Calculated properties

Compound & Space group & Case & Functional & Remark & Result & experiment \\
\hline
β-boron trioxide & - & - & r²SCAN & - & calculated direct band gap 9.66 eV & - \\
K$_{2}$S$_{3}$ (potassium trisulfide) & Cmc2$_{1}$ & - & r²SCAN & - & crystal density 2.13 g/cm³; formation energy ΔE$_{cp}$ relative to the most competing phases -23 meV atom⁻¹; cohesive energy 3.06 eV atom⁻¹ & density = 2.102 g/cm³ \\
bismuth tungsten oxide Bi$_{2}$W$_{2}$O$_{9}$ & Pbcn & - & HSE & - & calculated direct band gap 3.64 eV & - \\
cesium mercury oxide Cs$_{6}$HgO$_{2}$ & P$\bar{3}$1m & (10$\bar{1}$3)-oriented surface & r2SCAN+rVV10 & perhaps lowered by a distortion & γ$_{surf}$ 0.18 J/m² & - \\
KTiPSe$_{5}$ & C2/m & - & r2SCAN+rVV10 & - & mean atomic volume 27.5 Å3/atom & - \\
thulium copper oxide TmCuO$_{2}$ & P3m1 & - & r²SCAN & - & formation energy from the elements -2.46 eV atom⁻¹ & - \\
Sn$_{2}$O$_{3}$ (tin sesquioxide) & P2$_{1}$/c & - & optB86b-vdW & - & crystal density 6.19 g/cm³; formation energy ΔE$_{cp}$ relative to the most competing phases 2 meV atom⁻¹ & - \\
TiAl$_{3}$ (titanium trialuminide) & I4/mmm & - & r2SCAN, from the Fermi surface & - & mean plasma frequency 3.34 eV & - \\
NbSiO4 & Pmmn & - & a calculation of effective masses (r2SCAN on HSE06's structure, without spin-orbit coupling) & or more & highest hole effective mass in any crystal direction 50 m_0 & - \\
Mg$_{2}$InSbO$_{6}$ & R3 & - & r²SCAN & - & phononic thermal conductivity κ$_{ph}$ parallel to the crystallographic a axis at 300 K from the BTE at the r2SCAN level 11.20 W/m·K; lattice thermal cond. κ$_{latt}$ ∥ b (T = 300 K, r2SCAN, Boltzmann eq.) 11.20 W/m·K; lattice thermal conductivity κ$_{L}$ in the c direction at 300 K from the phonon BTE with the r2SCAN functional 12.32 W/m·K; mean free path above which phonons carry half of the heat at 300 K (Boltzmann transport, r²SCAN) 79.1 nm; directionally averaged lattice thermal conductivity κ$_{l}$ at 300 K for a monoisotopic composition (Peierls–Boltzmann equation, r2SCAN) 11.64 W/m·K; four-phonon contribution to the total scattering rate of heat-carrying phonons at 300 K (BTE, r2SCAN) 3.0 % & - \\
dysprosium copper antimonide Dy$_{3}$Cu$_{3}$Sb$_{4}$ & I$\bar{4}$3d & (100)-oriented surface & r²SCAN & may be polar & γ$_{surf}$ 1.15 J/m² & - \\
scandium gallium telluride Sc$_{2}$GaTe & Cmcm & - & Boltzmann equation in r2SCAN & - & wave-like tunneling fraction of the lattice thermal conductivity at 300 K from the Boltzmann transport equation with r2SCAN 1.66 %; average phonon linewidth-to-frequency ratio at 300 K from the Boltzmann transport equation with r2SCAN 0.94 % & - \\
Ba4Ce2In2O11 & Pm & - & r2SCANh & - & calculated direct band gap 3.41 eV; calculated E$_{g}$ (with SOC) 3.28 eV; crystal density 6.37 g/cm³; formation energy ΔE$_{cp}$ relative to the most competing phases 17 meV atom⁻¹ & - \\
intermetallic ZrCr$_{2}$ & Cmcm & - & r²SCAN & - & calculated band gap E$_{g}$ 0.00 eV & - \\
yttrium manganese iron oxide Y$_{2}$MnFeO$_{6}$ & P2$_{1}$/c & - & r2SCAN+U, with HSE06's ε∞ & - & frequency of the highest optical mode at the Γ point (LO–TO splitting included) 707 cm⁻¹; greatest of the three principal refractive indices 2.27 & - \\
olivine manganese orthogermanate & - & - & r2SCAN+U & - & compression modulus 121 GPa & bulk modulus = 123 GPa (olivine, powder, 300 K, high-pressure synchrotron x-ray diffraction) \\